DFT results

DFT (LDA) predicts that Ga$_3$NP$_2$ (space group Imm2, no. 44) has a calculated E$_g$ of 0.29 eV.
GW (G0W0 from HSE06) predicts that titanium(IV) oxide (space group P3$_2$21, no. 154) has a calculated E$_g$ of 6.27 eV. As measured, TiO2 (phase not stated) has a band gap of 3.05 eV (above 800 K).
DFT-HSE06 gives ordered Sn$_{0.125}$Ge$_{0.25}$Si$_{0.625}$ (space group R3m, no. 160) a calculated E$_g$ of 0.61 eV.
DSH gives HfZr$_2$TiO$_8$ (space group Pm, no. 6) a calculated E$_g$ of 7.21 eV.
rVV10 gives BaSrAu (space group P2/m, no. 10) a calculated E$_g$ of 0.00 eV.
LDA (VWN) gives Ca2LaTaO6 (space group R-3) (at 5 GPa) a calculated E$_g$ of 3.69 eV.
HISS predicts that BiFeB$_2$O$_6$ (space group R-3, no. 148) (lattice fixed to that of YFeB$_2$O$_6$) has a calculated E$_g$ of 3.66 eV.
DFT-HSE06 gives Sc$_2$GaN$_3$ (space group I4/mmm, no. 139) (at a pressure of 3 GPa) a calculated E$_g$ of 1.48 eV.
DFT-PBEsol predicts that TiMoPtAl$_5$ (space group Pmm2, no. 25) has a calculated E$_g$ of 0.00 eV.
DFT-r2SCAN predicts that Hf$_4$Mo (space group R-3m, no. 166) has a calculated E$_g$ of 0.00 eV.
DFT-PBEsol predicts that V2Ru3In (space group P4/mmm) has a calculated E$_g$ of 0.00 eV.
DFT-HSE06 predicts that Cs2AgCuTe2 (space group Amm2, #38) has a calculated E$_g$ of 1.31 eV.
DFT-PBEsol predicts that MgZn$_5$O$_6$ (space group P-3m1, no. 164) (at a pressure of 12 GPa) has a calculated E$_g$ of 1.55 eV.
SCAN+rVV10 gives 3R-LaCuO$_2$ (under biaxial strain of -2.4% in the (0001) plane) a calculated E$_g$ of 2.95 eV.
BEEF-vdW gives LiCuGa$_2$Se$_4$ (space group I-42m, no. 121) (+1% [100] uniaxial strain) a calculated E$_g$ of 0.42 eV.
HISS predicts that TiZr$_5$ (space group C2/m, no. 12) (remark: doubtful: it relaxed to a cell whose proportions differ from the given one's by over 8%) has a calculated E$_g$ of 0.00 eV.
DFT-PBEsol predicts that ordered InAs$_{0.8}$Sb$_{0.2}$ (space group R3m, no. 160) (at a pressure of 0.5 GPa) has a calculated E$_g$ of 0.00 eV.
RS-DDH gives CsGaH2 (space group Cmcm) a calculated E$_g$ of 1.72 eV.
DD-r²SCANH gives CSe2 (space group C2221) a calculated E$_g$ of 1.50 eV.
GW (G0W0 from r²SCAN) predicts that Sc2AlN3 (space group I4/mmm) (+2.25% uniaxial strain along [001]) has a calculated E$_g$ of 1.44 eV.
r²SCAN+SOC gives Mg2YIr2 (space group I4/mmm) a calculated E$_g$ of 0.00 eV.
r²SCAN0 gives ordered Al$_{0.75}$In$_{0.25}$As (space group P-43m, no. 215) (at a pressure of 6 GPa) a calculated E$_g$ of 2.96 eV.
DFT-HSE06 gives RuSi$_4$P$_4$ (space group P1, no. 1) a calculated E$_g$ of 2.21 eV. Measurements on RuSi4P4 (P1) find an optical gap of 1.9 eV (at an unstated temperature, by diffuse reflectance).
revPBE0 predicts that CuAuCdGeTe$_4$ (space group I-4, no. 82) (lattice fixed to that of CuAuCdSiTe$_4$) has a calculated E$_g$ of 1.03 eV.
DFT-r2SCAN gives Y$_2$InSi (space group Amm2, no. 38) a calculated E$_g$ of 0.00 eV.
DFT-r2SCAN gives MgZn$_2$Se$_3$ (space group I-4m2, no. 119) (under biaxial strain of -3% in the (001) plane) a calculated E$_g$ of 2.27 eV.
DFT-r2SCAN gives TaGa (space group Cmmm, no. 65) a calculated E$_g$ of 0.00 eV.
GFN1-xTB (tight binding) predicts that 3C-carborundum (space group F-43m, no. 216) (under biaxial strain of +1% in the (110) plane) has a calculated E$_g$ of 1.88 eV. As measured, unstrained SiC (3C, F-43m) has a band gap of 2.36 eV (300 K).
DFT-HSE06 predicts that Na2CdSnS3Se (space group Cm) has a calculated E$_g$ of 2.28 eV.
r²SCAN+rVV10 predicts that Al$_3$B$_2$P$_5$ (space group Imm2, no. 44) has a calculated E$_g$ of 0.82 eV.
DFT-HSE06 gives Al$_3$In$_2$NAs$_4$ (space group Imm2, no. 44) a calculated E$_g$ of 0.32 eV.
DFT-PBEsol gives NaAgS (space group Cmme, no. 67) a calculated E$_g$ of 2.08 eV.